First-principles data

## ScSeS [P-1]
DFT-r2SCAN results
volume: 21.5 Å³ per atom

## BaIn₂SnTe₄ [P-42₁c]
r2SCAN+rVV10 results
volume: 33.8 Å³ per atom

## WNi₄ [I4/m]
DFT-r2SCAN results
volume: 11.4 Å³ per atom
measured: volume = 11.67 Å³/atom (diffraction)

## V4CP3 [P63/mmc]
DFT-r2SCAN results
volume: 12.1 Å³ per atom